Calculated properties

NaLiNb2O6 (R3) by HSE06@PBE -> calculated direct gap Eg,dir 5.159 eV
Mg2SnGeO6 (R3, #146), under 2 GPa pressure by WC -> calculated direct gap Eg,dir 3.380 eV
Ga3PAs2 (I-4m2, #119) by GW (G0W0@PBE) -> calculated direct gap Eg,dir 1.963 eV
PbTe (Fm-3m, #225) by HSEsol -> calculated direct gap Eg,dir 0.948 eV [experimental value: smallest direct gap = 0.32 eV (rocksalt, 300 K, direct)]
BiScO3 (I4/mcm) by LDA -> calculated direct gap Eg,dir 1.226 eV
cubic LaAlO3 (Pm-3m), -3% uniaxial strain along [110] by HSE06@PBE -> calculated direct gap Eg,dir 5.006 eV [experimental value: unstrained LaAlO3 (R-3c): band gap = 5.6 eV (single crystal, optical measurement)]
perovskite CsCdF3, lattice parameters set to CsHgF3 values by HSE06 -> calculated direct gap Eg,dir 6.256 eV
In7P4As3 (Cm, #8) by r2SCAN -> calculated direct gap Eg,dir 0.677 eV
WMoO6 (P4mm), -0.8% uniaxial strain along [100] by HSEsol -> calculated direct gap Eg,dir 1.138 eV
rutile-type CaBr2 (P42/mnm, #136) by HSE06@PBE -> calculated direct gap Eg,dir 5.687 eV
GeS, isolated sheet, ε_biax = -3% in plane by HSE06@PBE -> calculated direct gap Eg,dir 2.358 eV
Si2ZrO6 (Immm) by mBJ -> calculated direct gap Eg,dir 3.896 eV
WO3 (Pm-3m), +1% biaxial strain in the (001) plane by PBE0@PBE -> calculated direct gap Eg,dir 3.732 eV [experimental value: unstrained WO3 (P21/c): smallest direct gap = 3.5 eV (direct optical gap, photoelectrochemical)]
PbSn3O4, sheet, -1.2% uniaxial strain along a shortest lattice vector by LDA -> calculated direct gap Eg,dir 2.660 eV
LiOH (P4/nmm) by GW (G0W0@PBE) -> calculated direct gap Eg,dir 7.479 eV
cubic double perovskite MgSr2TeO6 by HSE06 -> calculated direct gap Eg,dir 4.485 eV
Ge6SSe2Te3 (C2, #5), (001)-plane biaxial strain: +0.5% by HSE06@PBE -> calculated direct gap Eg,dir 0.605 eV
ZnGaAlS4 (I-4, #82) by HSE06@PBE -> calculated direct gap Eg,dir 4.053 eV
Ga2AlSbAs2 (Imm2) by GW (G0W0@PBEsol) -> calculated direct gap Eg,dir 1.184 eV
GeTe, isolated sheet, ε_biax = -0.5% in plane by r2SCAN -> calculated direct gap Eg,dir 0.998 eV
ScGaN2 (R-3m) by AM05 -> calculated direct gap Eg,dir 2.663 eV
Mg3CTe (Pm-3m) by HSE06@PBE -> calculated direct gap Eg,dir 1.450 eV
BaCaZr2O6 (P4/mmm, #123), lattice parameters set to SrCaZr2O6 values by PBE -> calculated direct gap Eg,dir 3.327 eV
Sr2ZrSnO6 (I4/m, #87) by PBE0 -> calculated direct gap Eg,dir 6.578 eV